| crystal | space group | system | theory | result | expt. |
|---|---|---|---|---|---|
| Fe4Ni3 | #139 | - | r2SCAN | net magnetic moment 1.9 μB per atom | - |
| AgCuFeO4 | #12 | - | r2SCAN+U | density 5.91 g/cm³; energy above competing phases 115 meV/atom | - |
| LuCo3B2 | P6/mmm | - | r2SCAN | largest atomic moment 0.57 μB; magnetisation 0.05 T; size of the spin polarisation at Fermi level 5 %; lead of parallel spins over the best other order -8.8 meV per magnetic atom | - |
| Zr2TcIn | Fm-3m | - | r2SCAN | net magnetic moment 0.0 μB per atom | - |
| Mg3TeSe2 | Cc | - | r2SCAN+rVV10 | density 3.51 g/cm³; energy above competing phases 27 meV/atom; cohesive energy 3.52 eV/atom | - |
| Mg6Ni16As7 | #225 | (111) face, spin-restricted | r2SCAN | surface energy 1.2 J/m² | - |
| BaMgSe2 | #63 | - | r2SCAN+rVV10 | density 4.52 g/cm³; energy above competing phases 28 meV/atom; cohesive energy 4.27 eV/atom | - |
| Sr3Ta4O12 | #204 | - | r2SCAN | net magnetic moment 0.0 μB per atom | - |
| Li2CeN2 | #164 | - | r2SCAN | shear modulus 68 GPa; Young's modulus 171 GPa | - |
| rock-salt NaF | Fm-3m | - | r2SCAN+rVV10 | shear modulus 37 GPa; Young's modulus 91 GPa | shear modulus = 31.16 GPa (NaCl structure, polycrystal, 298 K, Voigt-Reuss-Hill average of single-crystal constants, from single-crystal elastic constants), Young's modulus = 76 GPa |
| CaB2C2 | #140 | - | HSE06 | theoretical band gap 1.0 eV | - |
| wolframite NiWO4 | - | transition: Néel | HSE06 fit to orders | mean-field Néel temperature by the fit to orders in HSE06 43 K; Curie-Weiss temperature by the fit to orders in HSE06 -18 K; magnon bandwidth by the fit to orders in HSE06 16 meV; magnon speed by the fit to orders in HSE06 6.07 km/s | Curie-Weiss temperature = -91 K (along c, by magnetic susceptibility, on a single crystal) |
| Ca10Si3O12(SO4)3F2 | #6 | - | r2SCAN | density 3.14 g/cm³; energy above competing phases 14 meV/atom; cohesive energy 5.68 eV/atom | Ca10Si3O12(SO4)3F2 (fluorellestadite, P63/m): density = 3.03 g/cm³ |
| Li2BeSiO4 | #20 | - | AFQMC on cohesion (against r2SCAN) | correction by AFQMC to the cohesive energy 0.00 eV per atom | - |
| Zr2Ir6B | Fm-3m | - | r2SCAN | shear modulus 154 GPa; Young's modulus 392 GPa | - |
| Cu2MgSiTe3S | #8 | carriers: electrons | a model fitted to full electron-phonon transport (PBEsol, on bands fitted to HSE06's, with spin-orbit coupling) | best power factor with electrons, as a mean over directions, by a model fitted to full matrix elements 14 μW/(cm K²) | - |
| Bi2SiO5 | #36 | - | r2SCAN | density 7.82 g/cm³; energy above competing phases 11 meV/atom; cohesive energy 4.91 eV/atom | - |
| Ag3(SeO4)F | #215 | - | HSE06 | theoretical band gap 2.0 eV | - |
| CuV2O6 | #2 | - | G0W0 from HSE06 | least direct gap within one spin by G0W0 from HSE06 4.38 eV; splitting of the conduction edge between the spins by G0W0 from HSE06 0.38 eV; band gap by G0W0 from HSE06 4.04 eV; splitting of the valence edge between the spins by G0W0 from HSE06 0.30 eV | - |
| Ta3Mn7FeAl | #156 | (01-11) face | r2SCAN | surface energy 2.4 J/m² | - |
| NbMn2NiAs2 | Pmc21 | - | PBEsol+DMFT at 600 K with a fixed double counting, paramagnetic | paramagnet's gap by DMFT 0.0 eV; largest instantaneous local moment along one axis by DMFT 3.65 μB; lasting local moment by DMFT 3.49 μB | - |
| ilmenite CoTiO3 | - | - | r2SCAN+U | bulk modulus 194 GPa | - |
| Zr4NbTe4 | #87 | (110) face | r2SCAN+rVV10 | work function 3.5 eV | - |
| FeAlCrO4 | #74 | - | HSE06 | formation energy -2.5 eV per atom | - |